{"compound": "BeCdGe2P4", "space_group": "I-4, No. 82", "method": "GLLB-SC", "hole effective mass (harmonic mean over directions) [m0]": 0.258}
{"compound": "BaAu2Ga", "space_group": "R-3m, No. 166", "system": "cell parameters taken from BaCu2Ga", "method": "AM05", "N(E) within ~0.2 eV of EF [states/eV per atom]": 0.459, "Fermi-surface average of vF [10⁵ m/s]": 7.101}
{"compound": "BaAu2Si", "space_group": "Pmmn, No. 59", "method": "SevenNet-l3i5 (machine-learned potential)", "bulk elastic modulus [GPa]": 49}
{"compound": "BaTiTa2O8", "space_group": "P-3m1, No. 164", "system": "cell parameters taken from BaTiV2O8", "method": "DD-r2SCANH", "calculated minimum direct energy gap [eV]": 5.891}
{"compound": "Ca2BiSbO6", "space_group": "R3, No. 146", "method": "LDA", "me* [m0]": 0.70}
{"compound": "ordered BaGa0.5Al0.5", "space_group": "R3m, No. 160", "system": "+4.5% (0001) biaxial strain", "method": "LDA", "N(E) within ~0.2 eV of EF [states/eV per atom]": 0.852, "strain-induced change in total energy [meV/atom]": 30.58, "mean in-plane stress σ∥ (positive = tensile) [GPa]": 2.573}
{"compound": "Nb5Ga", "space_group": "Cmmm", "method": "PET-OMAD-S (machine-learned potential)", "remark": "without LO-TO splitting", "highest Γ-point phonon frequency [cm^-1]": 219}
{"compound": "Zn5CdS2Se4", "space_group": "P1", "method": "Stillinger-Weber (force field)", "remark": "without LO-TO splitting", "highest Γ-point phonon frequency [cm^-1]": 436}
{"compound": "ZnGaAlS2O2", "space_group": "C2, No. 5", "system": "+2% (001) biaxial strain", "method": "PBEsol", "remark": "without LO-TO splitting", "highest Γ-point phonon frequency [cm^-1]": 666}
{"compound": "Ti2V3CN4", "space_group": "P-6m2, No. 187", "system": "cell parameters taken from Ti2Nb3CN4", "method": "MS-PBEl", "N(E) within ~0.2 eV of EF [states/eV per atom]": 0.506, "spin polarization near the Fermi level [%]": 39.45, "largest on-site spin moment [μB]": 0.524}
{"compound": "H2Sb2ZrO6", "space_group": "P-3m1, No. 164", "method": "HSE06+D3", "remark": "without LO-TO splitting", "highest Γ-point phonon frequency [cm^-1]": 2080}
{"compound": "LuPd2Sn", "space_group": "Fm-3m, No. 225", "method": "r2SCAN+SOC", "volume [Å³ per atom]": 18.5, "experiment": "volume = 18.34 Å³/atom (diffraction)"}